Simulation summary

Calculations on stannite Cu2CdGeSe4 in I-42m with r2SCAN0 (remark: doubtful) yield a calculated width of the largest electronic gap close to EF of 1.639 eV. When it is measured, the band gap is 1.14 eV (powder, external quantum efficiency edge).
With EAM (force field), we obtain for CoCuAgAl2 in No. 63 an atomic volume of 14.8 Å3/atom.
With HSE06, we obtain for HfMnO4 in No. 13 (remark: not the ground state) an atomic volume of 10.2 Å3/atom.
Calculations on a neutral O vacancy (4-fold site) in RbFeS2O8 in No. 147 (36-atom cell, from the pure elements) with PBEsol (remark: not the ground state) yield an energy of formation of 2.60 eV.
With HSE06, we obtain for a (11-20) slab of InGa3N2As2 in No. 156 (3.6 Å film) (remark: doubtful: it includes the strain energy of another functional's geometry) a surface formation energy of -0.11 J/m2.
Calculations on a (001) slab of Sc3Te4 in No. 12 (12.6 Å film) with vdW-DF2 yield an average DOS within approximately ±0.2 eV of the Fermi level of 0.575 states/eV per atom.
With WC, we obtain for RuSn2 in I4/mcm an average DOS within approximately ±0.4 eV of the Fermi level of 0.681 states/eV per atom.
Calculations on hcp Au in No. 194 with OFR2 yield an atomic volume of 17.2 Å3/atom. Experimentally, Au (P63/mmc) has a volume of 17.77 Å³/atom (diffraction).
With WC, we obtain for the (10-10) surface of K2HfH6 in P-62m (16.3 Å film) (remark: doubtful: it includes the strain energy of another functional's geometry) a surface formation energy of 0.40 J/m2.
Calculations on Mo substituting for Ta (next to 12 Co and 4 Ta) in Ta3NbCo8 in P-4m2 (1 in 6) with PBEsol+DMFT yield a largest persistent d-electron local moment in the paramagnet of 0.309 μB and a maximum short-time (τ = 0) d-shell moment of 1.804 μB.
Calculations on neutral antisite Zr on the Ta sublattice in HfZrTa2Ge2 in No. 107 (30-atom cell, from the pure elements) with r2SCAN+rVV10+SOC (remark: doubtful: it includes the strain energy of another functional's geometry) yield an energy of formation of 0.12 eV.
Calculations on a two-dimensional crystal of CoC4N2H8O4 in No. 12 (2 layers) with rVV10 yield a largest local magnetic moment (spin contribution) of 2.567 μB.
With r2SCAN, we obtain for Ir5CoAl4 in P4/mmm a calculated electronic band gap of 0.00 eV.
Calculations on a (10-10) slab of β1-K2UF6 (22.7 Å film) with SevenNet-0 (machine-learned potential) yield a surface formation energy of 0.29 J/m2.
With optB86b-vdW, we obtain for cubic Laves phase TiCr2 an average DOS within approximately ±0.4 eV of the Fermi level of 0.698 states/eV per atom.
With PET-OMAD-S (machine-learned potential), we obtain for AgSn2Bi in No. 11 a Hill-averaged shear modulus GH of 7.28 GPa, a Hill Young's modulus EH of 20.97 GPa, a ν_VRH of 0.441, a longitudinal acoustic velocity (polycrystalline average) of 2.741 km s⁻¹, a polycrystalline transverse sound velocity of 0.888 km s⁻¹ and a Debye temperature ΘD from the average sound velocity of 103.0 K.
With mBEEF, we obtain for a (100) slab of PtAl3 in No. 62 (3.4 Å film) an average DOS within approximately ±0.2 eV of the Fermi level of 0.426 states/eV per atom.
With r2SCAN+rVV10+SOC, we obtain for Ti3MoPt in No. 63 an average DOS within approximately ±0.2 eV of the Fermi level of 0.704 states/eV per atom.
Calculations on neutral antisite Zn on the Ti sublattice in HfTi2Zn3 in No. 123 (24-atom cell, from the pure elements) with WC (remark: doubtful: it includes the strain energy of another functional's geometry) yield an energy of formation of 0.48 eV.
With r2SCAN, we obtain for ScTi7Ni4 in No. 8 (far pair) a d_min(Sc–Sc) of 4.584 angstrom.
Calculations on a neutral Te vacancy in Rb2TeN2 in No. 15 (30-atom cell) with HSE06 yield a calculated width of the largest electronic gap close to EF of 2.045 eV, a calculated gap between the highest occupied and lowest unoccupied levels of 0.279 eV, a total spin moment per cell of 2 μB and a largest local magnetic moment (spin contribution) of 0.098 μB.
With HSE06+D3(BJ), we obtain for a two-dimensional crystal of WSSe in No. 6 (1 layer) a calculated electronic band gap of 2.13 eV. When WSSe (P3m1) is measured, the optical gap is 1.89 eV (film, 1 layer, 4 K, reflectance contrast and photoluminescence).
Calculations on a neutral I vacancy in BaSn2F5I in No. 51 (36-atom cell) with r2SCAN yield an average outward displacement of the defect's nearest neighbors of -0.004 angstrom and a largest displacement magnitude among host-lattice atoms of 0.052 angstrom.
With rVV10, we obtain for AlPSe3 in R3 a ΔEf of -0.35 eV/atom.
With HISS, we obtain for a (001) slab of Au5Ag2In3 in No. 15 (10.3 Å film) an electron work function of 4.54 eV.
With r2SCAN+rVV10, we obtain for a (11-20) slab of Co2Pt2Ni3 in No. 166 (3.9 Å film) (remark: doubtful: it includes the strain energy of another functional's geometry) a surface formation energy of 2.47 J/m2.
Calculations on vanadium replacing Nb in A15 Nb3Ge in No. 223 (1 in 24) with r2SCAN+rVV10 yield an average DOS within approximately ±0.4 eV of the Fermi level of 1.040 states/eV per atom.
With PBEsol, we obtain for a neutral P self-interstitial in Zr4GaPN2 in No. 187 (32-atom cell, from the pure elements) (remark: doubtful: a reported test of magnetic order or of stability may not show what is said of it) an energy of formation of -0.41 eV.
With r2SCAN, we obtain for Au substituting for Ni (site 3 of 3) in Co3Ni5 in Cmmm (1 in 20) an average DOS within approximately ±0.4 eV of the Fermi level of 0.929 states/eV per atom, a spin polarization around the Fermi energy of -71.51 %, a total spin moment per cell of 35.67 μB and a largest local magnetic moment (spin contribution) of 1.958 μB.
Calculations on a (110) slab of Mg5PdCu4 in No. 123 (8.8 Å film) with r2SCAN yield an electron work function of 3.86 eV.
Calculations on a (100) slab of Ir4CuGa3 in No. 139 (10.6 Å film) with r2SCAN yield a surface formation energy of 1.86 J/m2.
Calculations on Sb substituting for S (next to 3 Bi) in ScBiS3 in P21/m (1 in 24) with HSE06 yield a calculated width of the largest electronic gap close to EF of 1.111 eV, a calculated gap between the highest occupied and lowest unoccupied levels of 1.111 eV, a total spin moment per cell of 1 μB and a largest local magnetic moment (spin contribution) of 0.454 μB.